Simulation summary

When Zn2TeSe (R3m, #160) is calculated with r2SCAN+rVV10, the bulk modulus is 59 GPa.
When Nb4O5 (P4_2/nmc, #137) is calculated with DFT (r2SCAN), the bulk modulus is 247 GPa.
When Rb2LaNb2O7Cl (P4/mmm) is calculated with DFT (r2SCAN), the bulk modulus is 61 GPa.
When NbTa3 (P4/mmm, #123) is calculated with r2SCAN+rVV10, the bulk modulus is 200 GPa.
When NbTaMgBa3O9 (P3m1, #156) is calculated with DFT (r2SCAN), the bulk modulus is 144 GPa.
We ran DFT (r2SCAN) on Sc6N5 (C2/m, #12) and found that its bulk modulus is 175 GPa.
When perovskite CoSrO3 is calculated with DFT (r2SCAN), the bulk modulus is 158 GPa.
We ran DFT (r2SCAN) on TiNbC2 (R-3m) and found that its bulk modulus is 287 GPa.
When TbAl2Ge2 (P-3m1) is calculated with DFT (r2SCAN), the bulk modulus is 79 GPa.
We ran DFT (r2SCAN) on InY3N (Pm-3m, #221) and found that its bulk modulus is 92 GPa.
When full-Heusler FeCo2Si is calculated with DFT (r2SCAN), the bulk modulus is 227 GPa.
We ran DFT (r2SCAN) on Heusler AlHfPd2 and found that its bulk modulus is 169 GPa.
When half-Heusler FeNbSb is calculated with DFT (r2SCAN), the bulk modulus is 179 GPa.
When Sr3Si2As4 (C2/c, #15) is calculated with r2SCAN+rVV10, the bulk modulus is 48 GPa.
We ran r2SCAN+rVV10 on Zn2AsI (I-42d) and found that its bulk modulus is 43 GPa.
When InSr (Pm-3m, #221) is calculated with DFT (r2SCAN), the bulk modulus is 31 GPa.
When SnGa2CdAs4 (I-42m, #121) is calculated with DFT (r2SCAN), the bulk modulus is 63 GPa.
When KHf2P3O12 (R-3c, #167) is calculated with DFT (r2SCAN), the bulk modulus is 129 GPa.
When GaIn7P8 (F-43m, #216) is calculated with r2SCAN+rVV10, the bulk modulus is 72 GPa.
When GaCo6Mn5 (Cmmm, #65) is calculated with DFT (r2SCAN), the bulk modulus is 202 GPa.
When AlSc2Si2 (P4/mbm, #127) is calculated with DFT (r2SCAN), the bulk modulus is 108 GPa.
We ran r2SCAN+rVV10 on GaSc5Te4 (I4/m, #87) and found that its bulk modulus is 67 GPa.
When Zn2InSbO6 (R3) is calculated with DFT (r2SCAN), the bulk modulus is 184 GPa.
When Nb3ZrC4 (Pm-3m, #221) is calculated with DFT (r2SCAN), the bulk modulus is 290 GPa.
When Bi5MgLa3 (P6_3/mcm, #193) is calculated with r2SCAN+rVV10, the bulk modulus is 56 GPa.
When FeSc3C4 (Immm, #71) is calculated with DFT (r2SCAN), the bulk modulus is 171 GPa.
We ran r2SCAN+rVV10 on CdBaSbF (P4/nmm, #129) and found that its bulk modulus is 46 GPa.
We ran r2SCAN+rVV10 on zinc-blende CdSe and found that its bulk modulus is 54 GPa. Experiment gives CdSe (wurtzite, P63mc) a bulk modulus of 53 GPa.
When CaBaI4 (P2/c, #13) is calculated with r2SCAN+rVV10, the bulk modulus is 21 GPa.
We ran DFT (r2SCAN) on AlW3 (Pm-3n, #223) and found that its bulk modulus is 268 GPa.
We ran r2SCAN+rVV10 on Al3InP4 (P-43m, #215) and found that its bulk modulus is 86 GPa.
We ran DFT (PBEsol) on VTa3C4 (Pm-3m, #221) and found that its bulk modulus is 337 GPa.